Simulation summary

r²SCAN gives InYBa₂Se₅ (Cmc2₁, no. 36) ((001) plane strained biaxially by -1%) a mean electron mass of 0.25 electron masses. HSE06 gives CuCl (P4/nmm, no. 129) a theoretical smallest direct gap of 2.184 eV. When CuCl (F-43m) is measured, the band gap is 3.42 eV (single crystal, direct). vdW-DF2 predicts that PbMgSe₂ (P3m1, no. 156) (remark: doubtful: the cell is unstable against strain in DFT) has an elastic constant C11 of 43.59 GPa, an elastic constant C12 of 21.54 GPa, an elastic constant C13 of 22.03 GPa, an elastic constant C33 of 49.89 GPa and an elastic constant C44 of -6.64 GPa. LDA predicts that InAlB2N4 (P3m1) has a theoretical smallest direct gap of 1.013 eV. PBE+U predicts that Mn₃AgF₇ (Imma, no. 74) has a net moment of 0.0 μB per atom. PBE predicts that SnTiBa₂O₆ (P4/mmm, no. 123) (+3% strain applied along the [001] axis) has an energy relative to the unstrained cell of 7.259 meV/atom and a uniaxial stress, positive in tension of 5.483 GPa. PBEsol predicts that YGdSb₂ (R3̄m, no. 166) has a net moment of 1.7 μB per atom. HSE06@PBE gives AlGaSb₂ (P3m1, no. 156) (+1% strain applied along the [11̄00] axis) a theoretical smallest direct gap of 0.736 eV. r²SCAN predicts that YCl₃ (P6₃/m, no. 176) (at 1 GPa) has a volume of 23 Å³ per atom. Experimentally, YCl3 (C2/m) at ambient pressure has a volume of 31.05 Å³/atom (diffraction). PBEsol predicts that LiNaS₂ (P6₃/mmc, no. 194) ((0001) plane strained biaxially by -3%) has a mean electron mass of 0.34 electron masses. PBE predicts that cristobalite-type GeO₂ (P4₁2₁2, no. 92) ((001) plane strained biaxially by +2%) has a theoretical band gap of 3.1 eV. In experiments on unstrained GeO2 (rutile, P42/mnm), the band gap is 4.68 eV (10 K, optical absorption). revPBE gives Cr₂P (I4₁/amd, no. 141) (fixed Mo₂P cell) a net moment of 2.0 μB per atom. PBE gives Cs₂Se (P6₃/mmc, no. 194) (at 2 GPa) a change in volume of -11.42 %. PBE predicts that InGaAl2O6 (R3) (-3% biaxial strain in the (10-10) plane) has a mean electron mass of 0.29 electron masses. PBE+D3(BJ) predicts that MoTe₄Br (P1̄, no. 2) (remark: doubtful) has a hole mass (harmonic mean over directions) of 0.743 m_e. PBEsol gives NiCo₂Fe₂ (R3m, no. 160) a volume of 11 Å³ per atom. PBEsol predicts that Bi-IV (Cmce) has a lattice constant a of 11.34 Å, a lattice constant b of 6.663 Å, a lattice constant c of 6.534 Å, a density of 11.24 g/cm³, a mean distance to the nearest neighbour of 3.293 Å and a shortest distance from Bi to its first shell of neighbours of 3.251 Å. In experiments on Bi (Cmce), a = 4.53, c = 4.87 Å (film, 1 layer, 295 K, STM, on the paper's own axes). In experiments on Bi (native bismuth, R-3m), the density is 9.8 g/cm³. PBE gives ZnMgO₂ (Pmn2₁, no. 31) a longest distance from O to its first shell of neighbours of 2.053 Å. PBE gives delafossite CuAlO2 (R-3m) (-1.6% biaxial strain in the (0001) plane) a mean electron mass of 0.69 electron masses. SevenNet-0+D3(BJ) (machine-learned potential) predicts that YScInN3 (Cmmm) has a transverse speed of sound in a polycrystal of 3.814 km/s and an elastic Debye temperature of 539.5 K. LDA gives PtCo₃Fe₄ (Im3̄m, no. 229) a volume of 11 Å³ per atom. r²SCAN+rVV10 gives GeS (R3m) a lowest optical phonon at the zone centre (negative if imaginary) of 142.8 cm⁻¹. HSE06@PBE predicts that PbTlCl₂Br (Pmma, no. 51) (at 1.5 GPa) has a theoretical band gap of 2.5 eV. rev-vdW-DF2 predicts that GaB₂N₃ (Cmcm, no. 63) (fixed AlB₂N₃ cell) has a mean electron mass of 0.50 electron masses.